First-principles data

HSE06 run on CdI2-type hafnium diselenide finished: calculated direct gap E_g,dir = 2.152 eV; vs lab value: smallest direct gap = 2.02 eV (1T, reflectivity)
LDA+SOC run on NbTaC2 (#123), at the lattice parameters of HfTaC2 finished: calculated energy gap = 0.00 eV
PBE0 run on Mo2SSe2Te (#156), at a pressure of 6 GPa finished: calculated direct gap E_g,dir = 2.203 eV
PBEsol run on RhCu (#187), biaxial ε_∥ = +2%, (0001) plane finished: electronic DOS in a window of about ±0.2 eV centered on the Fermi energy = 1.411 states/eV per atom, average Fermi velocity = 2.685 10⁵ m/s, spin polarisation near the Fermi level = -15.88 %, max. atomic spin moment m_s = 0.262 μB, elastic strain energy = 12.09 meV per atom, average in-plane stress (tensile positive) = 7.649 GPa